DFT results

When cubic Cs2NaInCl6 (cesium sodium indium chloride) (space group #225) is calculated with HSE06, the calculated band-gap energy is 4.5 eV. Measurements on Cs2NaInCl6 (Fm-3m) find an optical gap of 4.9 eV (powder, UV-vis absorption).
When MgRh2CuB (space group P4/mmm) (on the lattice of MgRh2PtB) is calculated with AM05, the density of states within about 0.2 eV of the Fermi energy is 0.199 states/eV per atom.
We ran PET-OMat-S (machine-learned potential) on tetragonal HgNaCsS2 (space group #119) and found that its lowest zone-center optical phonon frequency (negative if imaginary) is 32.74 cm-1.
When rhombohedral AlGaSb2 (space group #160) (biaxially strained by -1.2% in the (0001) plane) is calculated with HSE06, the calculated band-gap energy is 1.1 eV.